Computed values

When TiRhCuGa (space group F-43m) is calculated with DFT-LDA, the density of states N(E) averaged over approximately EF ± 0.2 eV is 0.804 states/eV per atom and the mean carrier speed at the Fermi energy is 2.797 10⁵ m/s. When TaV2Ru (space group F-43m, No. 216) is calculated with r2SCAN meta-GGA, the density of states N(E) averaged over approximately EF ± 0.2 eV is 0.628 states/eV per atom, the mean carrier speed at the Fermi energy is 4.455 10⁵ m/s, the direction-averaged ωp is 5.449 eV and the (ρλ)_avg over directions is 9.311 10⁻¹⁶ Ω m². We ran r2SCAN meta-GGA on PdZn3N (space group Pm-3m, No. 221) and found that its density of states N(E) averaged over approximately EF ± 0.2 eV is 0.354 states/eV per atom, its direction-averaged ωp is 5.288 eV and its (ρλ)_avg over directions is 11.21 10⁻¹⁶ Ω m². When LiMgCuSn (space group F-43m, No. 216) (on the lattice of LiMgPtSn) is calculated with OFR2, the density of states N(E) averaged over approximately EF ± 0.2 eV is 0.170 states/eV per atom and the mean carrier speed at the Fermi energy is 8.061 10⁵ m/s. We ran HSE12 on HfPdZn2 (space group F-43m, No. 216) and found that its density of states N(E) averaged over approximately EF ± 0.2 eV is 0.270 states/eV per atom, its mean carrier speed at the Fermi energy is 6.658 10⁵ m/s, its arithmetic mean of the Voigt and Reuss shear moduli is 33.88 GPa, its isotropic Young's modulus in the Voigt–Reuss–Hill (VRH) scheme is 93.71 GPa, its C11 is 149.3 GPa and its C12 is 125.4 GPa. We ran optB88-vdW on ordered CaGe0.5Si0.5 (space group Amm2, No. 38) and found that its density of states N(E) averaged over approximately EF ± 0.2 eV is 0.450 states/eV per atom and its mean carrier speed at the Fermi energy is 3.543 10⁵ m/s. We ran r2SCAN meta-GGA on YCo2P2 (space group I4/mmm, No. 139) and found that its density of states N(E) averaged over approximately EF ± 0.2 eV is 0.314 states/eV per atom, its spin polarization ratio near the Fermi energy is 4.91 % and its maximum spin magnetic moment on a single atom is 0.856 μ_B. We ran r2SCAN meta-GGA on Hf5Pt3 (space group P-4m2, No. 115) (+3% uniaxial strain along [001]) and found that its density of states N(E) averaged over approximately EF ± 0.2 eV is 0.675 states/eV per atom, its E_strain is 13.65 meV atom⁻¹ and its applied uniaxial stress (σ > 0 for tension) is 7.497 GPa. We ran DFT-LDA on BaSr2Y (space group P4/mmm, No. 123) and found that its density of states N(E) averaged over approximately EF ± 0.2 eV is 1.492 states/eV per atom and its mean carrier speed at the Fermi energy is 1.770 10⁵ m/s. We ran mBEEF on TaSi3C4 (space group R3m, No. 160) and found that its density of states N(E) averaged over approximately EF ± 0.2 eV is 0.318 states/eV per atom. When Pd3PtPb4 (space group Pm) (on the lattice of Pd3PtSn4) is calculated with DFT (PBEsol), the density of states N(E) averaged over approximately EF ± 0.2 eV is 0.293 states/eV per atom. When Sr2Cr3As2O2 (space group I-4m2, No. 119) (at 4 GPa) is calculated with HSE06 hybrid DFT, the density of states N(E) averaged over approximately EF ± 0.2 eV is 0.199 states/eV per atom, the spin polarization ratio near the Fermi energy is 4.87 % and the maximum spin magnetic moment on a single atom is 3.644 μ_B. Experimentally, Sr2Cr3As2O2 (I4/mmm) at ambient pressure has an ordered moment of 2.19 μB (for Cr, 4 K, neutron powder diffraction). We ran WC on In7Sn2 (space group P-31m) (remark: doubtful) and found that its density of states N(E) averaged over approximately EF ± 0.2 eV is 0.460 states/eV per atom. We ran HSE06 hybrid DFT on MgLaZn2Cd (space group I-4m2) and found that its density of states N(E) averaged over approximately EF ± 0.2 eV is 0.623 states/eV per atom. We ran HSE06 hybrid DFT on TaV3Ge2C2 (space group P3m1) and found that its density of states N(E) averaged over approximately EF ± 0.2 eV is 0.326 states/eV per atom. We ran MS-PBEl on Zr2MoAu (space group Fm-3m) (+3% biaxial strain in the (001) plane, other dimensions held) and found that its density of states N(E) averaged over approximately EF ± 0.2 eV is 0.830 states/eV per atom, its mean carrier speed at the Fermi energy is 3.883 10⁵ m/s, its E_strain is 32.55 meV atom⁻¹ and its avg. in-plane stress (+ = tension) is 8.837 GPa.